Task: estimate the DFT (PBE) result for In [Pm-3m].
Answer: average volume per atom 29.6 Å3/atom
As measured, In (I4/mmm) has a volume of 26.14 Å³/atom (diffraction).

Task: estimate the DFT-LDA result for ReSTe [P63mc].
Answer: lowest zone-center optical phonon frequency (negative if imaginary) 24.80 cm-1

Q: What does PBE0@PBE give for ordered Rb0.5Na0.5F [R-3m]?
A: The calculated direct band gap is 8.746 eV.

Task: estimate the vdW-DF-C09 result for Ba3Al2In2 [Immm].
Answer: bulk elastic modulus 30 GPa

Q: What does DFT-LDA give for cubic KCdF3 [Pm-3m] (at 12 GPa)?
A: The average volume per atom is 14.1 Å3/atom.
Experiment gives KCdF3 (Pnma) at ambient pressure a volume of 16.13 Å³/atom (diffraction).

Task: estimate the LAK result for O2 Pb1 S1 Ti1 [Pmm2] (at 3 GPa) (remark: doubtful: it relaxed to a cell whose proportions differ from the given one's by over 8%).
Answer: calculated bandgap 1.85 eV

Q: What does revPBE give for Hf2Au [I4/mmm]?
A: The DOS near E_F (about ±0.2 eV) is 0.357 states/eV per atom and the average Fermi velocity is 4.906 10⁵ m/s.

Q: What does r2SCAN meta-GGA give for Nb1 O6 Rb2 Ta1 [Pmm2] (at 10 GPa)?
A: The calculated bandgap is 2.34 eV.